Formula	Symmetry	System	Theory	Calculated smallest direct gap [eV]	measured
ScInN2	R3m	-	HSE06 hybrid DFT	2.291	-
zincblende CdS	F-43m	-	HSE06 hybrid DFT	2.191	band gap 2.42 eV (sphalerite, 298 K)
PbZrSr2O6	Amm2	same cell size and shape as Sr2ZrTiO6	PBEsol+U	2.123	-
Al3InO6	Cm	+0.5% equibiaxial strain in (001)	HSE06@PBE	4.988	-
MoW3O12	I4mm	at 6 gigapascals	RPBE	0.298	-
vacancy-ordered double perovskite SnCs2Cl6	-	-	r2SCAN0	4.972	optical gap 3.97 eV (cubic vacancy-ordered double perovskite, powder, UV-visible reflectance/absorption)
TiPbBa2O6	P4/mmm	at 8 gigapascals	DFT-LDA	1.433	-
SnZnCu2Se4	I-42m	at 2 gigapascals	PBE0	1.337	SnZnCu2Se4 (kesterite, I-4) at ambient pressure: band gap 0.96 eV (direct, at zone centre, optical absorption)